DFT results

Formula; Space group; Case; experiment; Functional; Remark; Result
tetragonal barium zirconium oxide BaZrO3; I4/mcm, no. 140; -0.5% strain applied along the [001] axis; unstrained BaZrO3 (Pm-3m): volume = 14.73 Å³/atom (diffraction); DFT-PBEsol; -; mean atomic volume 15 A^3/atom
MoSiC2; P3m1; +2% biaxial strain in the (10-10) plane; -; DFT-PBEsol; without LO-TO splitting; highest optical phonon frequency at Γ 764 cm-1
trigonal ordered Mg0.5Zn0.5O; P3m1, no. 156; biaxially strained by +2% in the (0001) plane; Mg0.5Zn0.5O (alloy): band gap = 4.5 eV (film, metastable solid solution); PBEsol+D3; doubtful: it relaxed to a cell whose proportions differ from the given one's by over 8%; calculated VBM–CBM gap 1.6 eV
InGaPAs; Pm; -; -; PET-OMat-S (machine-learned potential); -; mean atomic volume 25 A^3/atom
ReWS2Se2; -; free-standing 2D crystal, at the lattice parameters of NbWS2Se2; -; DFT-PBE; doubtful; E_vac − EF 4.4 eV
B20 NiSi; P213; -; NiSi (Pnma): volume = 12.09 Å³/atom (diffraction); DFT-PBEsol; -; mean atomic volume 11 A^3/atom
face-centered cubic Pt; -; -; bulk modulus = 280 GPa; DFT-PBEsol; -; incompressibility 290 GPa
TaMo; Pm-3m; +1.5% biaxial strain in the (111) plane, other dimensions held; -; revPBE; -; "average DOS within approximately ±0.2 eV of the Fermi level 0.703 states/eV per atom; Fermi-surface average of vF 6.818 10⁵ m/s; strain energy 11.70 meV atom⁻¹; average in-plane normal stress (+ tensile, − compressive) 6.724 GPa"